{"formula": "Σ29(520) symmetric tilt grain boundary about the [001] axis in fcc Ir", "xc": "RPBE", "remark": "the same calculation in r2SCAN missed its lab check", "grain boundary energy per unit area [J m⁻²]": 1.744}
{"formula": "gas-phase reaction IrCl(PF3)2 → Ir(PF3)2 + Cl", "xc": "a collision-limit estimate on ωB97M-V//PBE0-D3(BJ)", "remark": "not checked against measurements", "log10 of the upper limit to the high-pressure-limit rate constant (s⁻¹) at 200 °C": -29.4, "log10 of the upper limit to the high-pressure-limit rate constant (s⁻¹) at 300 °C": -21.1, "log10 of the upper limit to the high-pressure-limit rate constant (s⁻¹) at 400 °C": -15.3}
{"formula": "Σ21 (541)[-111] symmetric tilt grain boundary in rock-salt TiN", "xc": "DFT (r2SCAN)", "largest cavity radius, center to nearest nucleus [Å]": 2.06}
{"formula": "wurtzite AlN", "sg": "P63mc", "case": "vacancy of Al, net spin 1 μB at charge -2 and 0 μB at charge -3, in a metastable form at charge -2", "xc": "HISS + one-dimensional multiphonon theory with HSE06 coupling", "remark": "from an extrapolated curve; other routes probably dominate; such values missed their lab check badly, and real capture can be far faster", "direct nonradiative multiphonon hole capture cross section at T = 300 K, initial charge state -3 [cm²]": 3e-24}
{"formula": "silicon (100)-(2×1) with a single hydrogen on each dimer atom", "case": "etch step (*Ge)(*Si)(*SiH)SiH + H2O2(g) → (*Ge)(*Si)SiH(OH) + *SiH(OH) (H2O2 breaking the Si-Si dimer bond; Ge in place of one of the site's Si neighbours), A = 1.18 nm² per surface cell", "xc": "r2SCAN+rVV10", "length of the new Si-O bond in the product (shorter of two) [Å]": 1.63, "length of the new Si-O bond in the product (longer of two) [Å]": 1.68}
{"formula": "β-Ga₂O₃ (C2/m) containing Nb_Ga defects at 9.5×10²⁰ cm⁻³ (2.5% of all Ga sites)", "case": "r2SCAN cell dimensions of the dopant-free crystal, periodic neutral dopants on 6-coordinate sites with O ligands, local point group m, spin-orbit effects excluded", "xc": "DFT (r2SCAN)", "remark": "not checked against measurements; dopant states pin the Fermi level, so the carrier count is an estimate", "change in VBM energy due to doping, with the host atom cores as reference [eV]": -0.041, "unfolded spectral weight of the valence band maximum [%]": 97, "fraction of the valence band edge state on niobium [%]": 0.0, "valence band edge spin splitting (minority minus majority) [eV]": 0.001, "change in CBM energy due to doping, with the host atom cores as reference [eV]": 0.055, "retained spectral weight at the conduction band minimum (CBM) [%]": 85}
{"formula": "amorphous Al₂O₃ surface with an OH density of 7.2 nm⁻²", "case": "reaction Mo(CO)6 → Mo(CO)5* + CO at a full inhibitor layer of HCOOH (bound by HCOOH + OH* → CHO2* + H2O; 4.5 per nm²), slab cell with a surface area of 1.11 nm²", "xc": "optB88-vdW//r2SCAN+rVV10", "remark": "not checked against measurements; one patch of a glass that a learned potential made; the slab has a lower form", "energy of the adsorbed products relative to the separated reactants [eV]": 1.23, "reaction energy between isolated reactants and isolated products [eV]": 1.46}
{"formula": "parallel bilayer of H-MoTe2 in AbA AbA stacking", "case": "P_⊥ = 0.5 GPa, sites bottom → top, anions uppercase", "xc": "DFT (LDA)", "remark": "not checked against measurements", "GSFE (enthalpy) w.r.t. AbA BcB stacking [meV per unit cell]": 116.83, "interlayer distance between facing atomic planes [Å]": 4.080}
{"formula": "monoclinic zirconia", "sg": "P2₁/c, No. 14", "case": "C–N complex (C_O–N_O), charge-state-specific ground-state geometry", "xc": "hybrid DFT (HSE06)", "remark": "not checked against measurements", "charge-state +2 relaxation volume, Fermi level pinned to the valence band edge [Å^3]": 2.9, "V_rel (q = +2, E_F = CBM) [Å^3]": 1.8}
{"formula": "amorphous HfO2 with 6.7 OH per nm²", "case": "reaction O-H* + RuCpEt(CO)2 → O-RuEt(CO)2* + CpH (RuCpEt(CO)2 = dicarbonyl(cyclopentadienyl)(ethyl)ruthenium), 1.19 nm² cell, gas at 10 Pa", "xc": "transition-state theory on optB88-vdW//r2SCAN+rVV10", "remark": "r2SCAN+rVV10 missed its lab check on sticking probabilities; a higher saddle may lie on the way; one patch of a glass that a learned potential made", "base-10 logarithm of the per-site net rate in s⁻¹ at 150 °C, assuming no competing reactions": -4.3, "base-10 logarithm of the per-site net rate in s⁻¹ at 250 °C, assuming no competing reactions": -3.9, "base-10 logarithm of the per-site net rate in s⁻¹ at 350 °C, assuming no competing reactions": -3.6, "base-10 logarithm of the per-site net rate in s⁻¹ at 450 °C, assuming no competing reactions": -3.3}
{"formula": "bare W(110) surface", "case": "reaction [C2H3O2]* + Mo(C6H6)2 → [C2H3O2]Mo(C6H6)* + C6H6 at a full inhibitor layer of acetic acid (bound by AcOH → C2H3O2* + ½ H2; 7.4 per nm²), less one molecule per cell,, slab cell with a surface area of 1.48 nm²", "xc": "r2SCAN+rVV10", "remark": "not checked against measurements; a structure isn't fully relaxed", "reaction energy between isolated reactants and isolated products [eV]": 2.15}
{"formula": "RhAl(110) slab, Al/Rh-terminated, with adsorbed atomic B", "xc": "rev-vdW-DF2", "remark": "this method missed its lab check", "ΔE_form (ref. BH₃(g) and H₂(g)) [eV]": -0.55}
{"formula": "gaseous SiF3(OH)⁻", "case": "doublet, anion of: trifluoro(hydroxy)silane", "xc": "ωB97X-D3(BJ)", "remark": "the ion is at best metastable", "maximum Hirshfeld spin population on a single F atom": 0.11, "sum of Hirshfeld spin populations on O and H of the hydroxo ligand": 0.04}
{"formula": "low-density amorphous InGaZnO₄ (5.53 g/cm³)", "case": "Ga atom (bonded to 4 O; 2.41 Å from the defect) at interstitial H (charge -1; as a hydroxyl; nearest metals Ga at 2.4 Å, In at 2.6 Å, In at 2.7 Å, Ga at 2.7 Å and Ga at 2.9 Å)", "xc": "DFT (r2SCAN)", "remark": "such values missed their lab check; a learned potential made the glass; metals trap two of the electrons, and in HSE06 such forms are almost never as stable as charge +1", "C_Q(⁷¹Ga) [MHz]": 16.8, "EFG asymmetry parameter η": 0.73}
{"formula": "RuTi intermetallic", "sg": "Pm-3m, No. 221", "xc": "r2SCAN+rVV10 on rescaled r2SCAN geometries", "E_f [eV atom⁻¹]": -0.8, "measured": "formation enthalpy -154 kJ/mol (by calorimetry)"}
{"formula": "LiIrAl₂ intermetallic", "sg": "Fm-3m, No. 225", "xc": "PBEsol + Boltzmann transport", "remark": "the same calculation in r2SCAN missed its lab check", "intrinsic (phonon-limited) resistivity ρ at 295 K [micro-ohm cm]": 9.44, "intrinsic (phonon-limited) resistivity ρ at 373 K [micro-ohm cm]": 12.3, "intrinsic (phonon-limited) resistivity ρ at 673 K [micro-ohm cm]": 23.0}
{"formula": "EI fragmentation WF + e⁻ → F⁺ + W + 2e⁻ in the gas phase", "xc": "B2GP-PLYP-D3(BJ)//ωB97X-D3(BJ)", "remark": "not checked against measurements; a ground state's spin is unsure", "thermodynamic threshold (T = 0 K) [eV]": 22.84}
{"formula": "elementary step SiIN(CH₃)₂* + * → N(CH₃)₂* + SiI* on tetragonal MoSi₂(112) with Si termination", "xc": "optB88-vdW//rev-vdW-DF2", "remark": "the same calculation in rev-vdW-DF2 missed its lab check", "activation energy from the adsorbed reactant [eV]": 0.19}
{"formula": "surface step MoO₂I₂* + B* → MoO₂I* + BI* on the (321) face of molybdenum", "xc": "rev-vdW-DF2", "remark": "this method puts whole depositions too far uphill", "reaction energy with each species adsorbed separately [eV]": 1.33}
{"formula": "magnesium oxide", "case": "substitutional As impurity at the Mg site (As_Mg), Δμ_i = 0 for all elements, relative to the elemental phases", "xc": "r2SCAN with HSE06 band edges", "remark": "not checked against measurements", "defect formation energy with E_F halfway between the VBM and CBM [eV]": 6.40, "preferred defect charge q with the electron chemical potential at mid-gap [e]": 1}
{"formula": "amorphous Ga-Zn-O with Ga:Zn = 1:1", "case": "O atom (bonded to 1 Ga and 2 Zn; 3.14 Å from the defect) at an O vacancy holding two H (charge 0; as two H on metals; the missing O was bonded to 2 Ga and 2 Zn; nearest metals Ga at 1.9 Å, Zn at 2.3 Å, Zn at 2.7 Å, Zn at 3.0 Å and Ga at 3.0 Å)", "xc": "DFT (r2SCAN)", "remark": "not checked against measurements; a learned potential made the glass; with the core hole its sign may differ", "initial-state O 1s core-level shift (CLS) from the mean O binding energy in the defect-free film [eV]": -0.40, "initial-state ΔBE(O 1s) vs. the same atom without the defect [eV]": -0.03}
{"formula": "gas-phase dissociative electron attachment e⁻ + TiCpCl → TiCp + Cl⁻", "xc": "B2GP-PLYP-D3(BJ)//ωB97X-D3(BJ)", "remark": "not checked against measurements; a ground state's spin is unsure", "thermodynamic threshold (T = 0 K) [eV]": 1.98}
{"formula": "am-Ga₂O₃", "case": "Ga atom (bonded to 4 O; to 5 O without the defect; 2.45 Å from the defect) at an O vacancy holding one H (charge -1; as H on metal; the missing O was bonded to 3 Ga; nearest metals Ga at 1.6 Å, Ga at 1.9 Å, Ga at 2.4 Å, Ga at 3.2 Å and Ga at 3.5 Å)", "xc": "DFT (r2SCAN)", "remark": "such values missed their lab check; a learned potential made the glass; metals trap two of the electrons, and in HSE06 such forms are almost never as stable as charge +1", "C_Q(⁷¹Ga) [MHz]": 27.5, "EFG asymmetry parameter η": 0.65}
{"formula": "acac* → CH₃C(O)CHC(CH₂)O* + H* on Al/Co-terminated CoAl(110)", "case": "acac: acetylacetonate", "xc": "rev-vdW-DF2", "stretched C-H bond length in the TS geometry (bond breaking) [Å]": 1.50, "rigid-slab imaginary frequency at the first-order saddle point, given as a positive number [cm-1]": 813, "net adsorbate charge at the transition state from Bader analysis [e]": -1.98, "zero-point energy contribution to the forward activation barrier [eV]": -0.12}